[r2SCAN] CaNi3As2 [C2/m]: nearest neighbours (Ni–As) = 2.28 Å, nearest neighbours (Ca–As) = 2.99 Å
[r2SCAN] NiCuSbS4 [Imma, no. 74]: hole mass (along b) = 0.67 m_e, hole mass (along a) = 1.3 m_e, hole mass (along c) = 3.2 m_e
[r2SCAN] Pt5RhMo2 [Amm2, no. 38]: interband ε2 (0.5 eV) = 103, interband ε2 (0.75 eV) = 60, interband ε2 (1 eV) = 60, interband ε2 (1.25 eV) = 52, interband ε2 (1.5 eV) = 53, interband ε2 (2 eV) = 39
[r2SCAN+rVV10] FrEuBi [P4/nmm]: electron density of states mass = 0.31 m_e, effective density of conduction states at 300 K = 4.2e+18 per cm³, distance to the next conduction band of its spin = 0.38 eV, hole density of states mass = 40 m_e, effective density of valence states at 300 K = 6.5e+21 per cm³, distance to the next valence band of its spin = 0.00 eV
[r2SCAN] Ca6N3HBr2 [P-3m1, no. 164]: volume = 18.9 Å³/atom
[r2SCAN+rVV10] Rh2CaBaGe2 [P4mm, no. 99]: resistivity times mean free path along worst axis = 27.6 ×10⁻¹⁶ Ω m²
[r2SCAN] Pt4Ba2Ge3Sb [P-4m2, no. 115]: reflectance (450 nm) = 43 %, reflectance (550 nm) = 59 %, reflectance (633 nm) = 58 %, reflectance (650 nm) = 57 %
[r2SCAN] GaRuV4 [P4/mmm, no. 123]: volume = 13.6 Å³/atom
[r2SCAN+rVV10] Sb3As [R-3m, no. 166]: plasma frequency = 7.94 eV, rms Fermi velocity = 12.2 ×10⁵ m/s, resistivity times mean free path = 10.3 ×10⁻¹⁶ Ω m², lowest plasma frequency = 7.84 eV, highest plasma frequency = 7.99 eV, resistivity times mean free path along best axis = 10.2 ×10⁻¹⁶ Ω m²
[r2SCAN] CuSeF [P2/m, no. 10]: nearest neighbours (Cu–F) = 2.01 Å, nearest neighbours (Se–Se) = 2.28 Å
[r2SCAN] NiFe [P6_3/mmc, no. 194]: magnetic moment = 1.76 μB/atom [observed: Fe0.5Ni0.5 (alloy, Fm-3m): saturation moment per atom = 1.69 μB (experimental value quoted from Swartzendruber et al.)]
[r2SCAN] GaCsH4 [Pnma, no. 62]: formation energy = -0.28 eV/atom
[r2SCAN] PtZnGe [F-43m]: mean Bader charge (Pt) = -1.11 e, mean Bader charge (Zn) = 0.62 e, mean Bader charge (Ge) = 0.49 e
[HSE06] K4ZrS4 [P-1]: computed least direct gap = 4.19 eV, computed band gap with spin-orbit coupling = 4.12 eV
[r2SCAN+SOC] Cd4Te3Se [R3m, no. 160]: valence spin splitting = 0.00 meV, conduction spin splitting = 0.00 meV, conduction spin splitting coefficient α = 0.29 eV Å
[r2SCAN] NiIr3Ge4 [Pm]: computed band gap = 0.00 eV